Computed values

LDA+U run on CuCrO2 (space group C2/m), uniaxial strain ∥ [001]: +2.4%, transverse dimensions constant finished: maximum atom-resolved spin moment = 2.856 μ_B; vs observed: unstrained CuCrO2 (R-3m): ordered moment 2.8 μB (single crystal, for Cr, 5 K, neutron diffraction)
r²SCAN run on Ba2TiZrO6 (space group P4/mmm) (remark: doubtful: it includes the strain energy of another functional's geometry) finished: formation energy = -3.5 eV atom⁻¹
MACE-MPA-0 (machine-learned potential) run on Co6PdGaN2 (space group P4/mmm) finished: mean atomic volume = 10 Å3/atom
GGA-PBE run on In2ScAlN4 (space group Pm) finished: electron effective mass m* = 0.19 m₀
PBEsol+SOC run on ZrMoN2 (space group P-3m1) finished: average DOS within approximately ±0.2 eV of the Fermi level = 0.305 states/eV per atom, mean carrier speed at the Fermi energy = 3.538 10⁵ m/s
LDA run on Ni5Zn4Ga (space group P4/m), uniaxially strained by -1.2% along [001] finished: calculated VBM–CBM gap = 0.0 eV
MACE-MPA-0 (machine-learned potential) run on Ti6AlSiC4 (space group P-6m2), under 8 GPa pressure finished: mean atomic volume = 12 Å3/atom
GGA-PBEsol run on YAlO3 (space group Pnma), uniaxially strained by -1% along [001] finished: calculated VBM–CBM gap = 5.7 eV